According to optPBE-vdW, Ti6Al2C in #123 has a cell volume per atom of 16 Å³ per atom.
According to DFT-PBEsol, In4GaP4As in #119 (at 1 GPa) has a cell volume per atom of 24 Å³ per atom.
At the BEEF-vdW level, Co2Al2Ge in #164 shows a cell volume per atom of 14 Å³ per atom.
According to MACE-MPA-0+D3(BJ) (machine-learned potential), AcInSe2 in #11 has a cell volume per atom of 28 Å³ per atom.
At the DFT-PBEsol level, In2O3 in #12 (+3% uniaxial strain along [100]) shows a cell volume per atom of 12 Å³ per atom. In experiments on unstrained In2O3 (R-3c), the volume is 12.61 Å³/atom (diffraction).
At the PET-OMat-S+D3(BJ) (machine-learned potential) level, zincblende MgSe (-1.6% biaxial strain in the (001) plane) shows a cell volume per atom of 26 Å³ per atom.
At the DFT (LDA) level, BiSbS2O2 in Cmcm shows a cell volume per atom of 18 Å³ per atom.
According to CAM-B3LYP, CsSnGaF6 in #1 (-2.4% uniaxial strain along [001]) has a cell volume per atom of 19 Å³ per atom.
At the DFT (LDA) level, BiSbS2Te in Cm shows a cell volume per atom of 26 Å³ per atom.
According to DFT-r2SCAN, Sc2SnTe in C2/m has a cell volume per atom of 26 Å³ per atom.
At the DFT-PBEsol level, GaBAs2 in #160 (-0.5% biaxial strain in the (10-10) plane) shows a cell volume per atom of 18 Å³ per atom.
According to rVV10, Pb2HgSnSe4 in #10 has a cell volume per atom of 29 Å³ per atom.
According to DFT-r2SCAN, La8AgAuAl2 in #139 has a cell volume per atom of 30 Å³ per atom.
According to DFT-HSE06, L12 Pt3In (+3.6% uniaxial strain along [001]) has a cell volume per atom of 16 Å³ per atom. When unstrained Pt3In (Pm-3m) is measured, the volume is 15.86 Å³/atom (diffraction).
According to MACE-MPA-0 (machine-learned potential), Li2ZrO3 in #65 has a cell volume per atom of 11 Å³ per atom.
According to DFT-HSE06, scheelite-type ScVO4 in #88 has a cell volume per atom of 10 Å³ per atom. Experiment gives ScVO4 (I41/amd) a volume of 11.79 Å³/atom (296 K, diffraction).
At the DFT-HSE06 level, V4Rh4Ga2BiSb in #82 shows a cell volume per atom of 17 Å³ per atom.
At the DFT-PBEsol level, La2Ru2GeSi in #99 (at 4 GPa) shows a cell volume per atom of 20 Å³ per atom.
According to DFT-PBEsol, Ga2AlPAs2 in #44 has a cell volume per atom of 22 Å³ per atom.
At the DFT (LDA) level, CsKPH in #156 (remark: doubtful: it relaxed to a cell whose proportions differ from the given one's by over 8%) shows a cell volume per atom of 27 Å³ per atom.
At the WC level, MgCd2Zn2O5 in #44 shows a cell volume per atom of 14 Å³ per atom.
At the DFT-r2SCAN level, Rb3AuI4 in #65 shows a cell volume per atom of 50 Å³ per atom.
At the DFT-HSE06 level, Sc4Au3In in #166 (-2% biaxial strain in the (10-10) plane) shows a cell volume per atom of 20 Å³ per atom.
At the SG4 level, GaAlPAs in #160 shows a cell volume per atom of 21 Å³ per atom.
According to BLYP, In2Se in #166 has a cell volume per atom of 37 Å³ per atom.
At the DFT-r2SCAN level, Ag2CoSnS4 in #121 (+1.6% biaxial strain in the (100) plane) shows a cell volume per atom of 23 Å³ per atom.
According to TM, Cu3VS4 in #215 has a cell volume per atom of 18 Å³ per atom. Experimentally, Cu3VS4 (P-43m) has a volume of 19.59 Å³/atom (diffraction).
At the DFT-PBEsol level, LaAlTe2 in Pm (-1.2% uniaxial strain along [001]) shows a cell volume per atom of 28 Å³ per atom.
At the DFT-PBEsol level, Mo2AlRh in #25 shows a cell volume per atom of 15 Å³ per atom.
At the vdW-DF2 level, PdPtSb2 in P-3m1 shows a cell volume per atom of 24 Å³ per atom.
At the r²SCAN-L level, HfNiP in #187 shows a cell volume per atom of 14 Å³ per atom.
According to rVV10, Sn2TiSe6 in R-3 (remark: doubtful: it relaxed to a cell whose proportions differ from the given one's by over 8%) has a cell volume per atom of 26 Å³ per atom.